{"compound": "Cr3B4", "space_group": "Immm, orthorhombic", "method": "r2SCAN+rVV10", "remark": "in its own antiferromagnetic order", "magnetic moment per atom [μ_B/atom]": 0.0}
{"compound": "beta-Ti3Au", "method": "AM05", "atomic volume [A^3/atom]": 16, "experiment": "volume = 16.54 Å³/atom (diffraction)"}
{"compound": "zircon-type LuVO4", "method": "PBE+U", "unit-cell edge length a [Å]": 7.091, "c [Å]": 6.267, "experiment": "a = 7.024, c = 6.232 Å (zircon type)"}
{"compound": "K2ReH9", "space_group": "P-62m, hexagonal", "system": "using the r²SCAN-relaxed structure", "method": "DD-r2SCANH with spin-orbit coupling", "calculated minimum direct band gap [eV]": 8.22}
{"compound": "α-quartz GeO2", "space_group": "P3121, trigonal", "method": "LAK", "calculated Eg [eV]": 4.1, "experiment": "band gap = 6.6 eV (hexagonal, quartz type)"}
{"compound": "Zr5Pb3", "space_group": "P63/mcm, hexagonal", "method": "rVV10", "unit-cell edge length a [Å]": 8.714, "c [Å]": 5.909, "experiment": "a = 8.53 Å (Mn5Si3 type)"}
{"compound": "BeTe", "space_group": "F-43m", "method": "PBEsol, at 300 K with vibrations, on the crystal relaxed again in that", "atomic volume [A^3/atom]": 22}
{"compound": "grossite CaAl4O7", "method": "r2SCAN0", "calculated Eg [eV]": 7.0}
{"compound": "Ca12Al14O33", "space_group": "I-4", "method": "BEEF-vdW", "calculated minimum direct band gap [eV]": 1.85, "experiment": "Ca12Al14O33 (I-43d): band gap = 7.0 eV (stoichiometric insulating C12A7, approximate)"}
{"compound": "Pb5Ge3O11", "space_group": "P3, trigonal", "method": "rev-vdW-DF2", "unit-cell edge length a [Å]": 10.295, "c [Å]": 10.760, "experiment": "a = 10.229, c = 10.663 Å (298 K, diffraction)"}
{"compound": "rutile-type CrO2", "method": "revPBE+D3", "compressional wave velocity vp [km/s]": 8.92, "transverse sound speed cT [km/s]": 4.84, "characteristic Debye temperature Θ [K]": 742}
{"compound": "L12 Ni3Al", "method": "DFT (r2SCAN)", "compressional wave velocity vp [km/s]": 6.63, "transverse sound speed cT [km/s]": 3.64, "characteristic Debye temperature Θ [K]": 533, "experiment": "Debye temperature = 360 K (X-ray diffraction)"}
{"compound": "filled skutterudite EuOs4Sb12", "method": "DFT (PBEsol)", "formation energy from the elements [eV atom⁻¹]": -0.2}
{"compound": "magnetoplumbite-type BaFe12O19", "method": "r2SCAN+rVV10", "remark": "with HSE06's ε∞", "highest Γ-point phonon frequency including LO-TO splitting [cm^-1]": 731}
{"compound": "K4Ge(P2S6)2", "space_group": "C2/c, monoclinic", "system": "based on the r²SCAN-rVV10 crystal structure", "method": "HISS", "calculated Eg [eV]": 3.6, "experiment": "K4Ge(P2S6)2 (monoclinic): band gap = 3.0 eV (single crystal)"}
{"compound": "MAX-phase Cr2AlC", "method": "BLYP", "unit-cell edge length a [Å]": 2.895, "c [Å]": 12.763, "experiment": "a = 2.86, c = 12.8 Å"}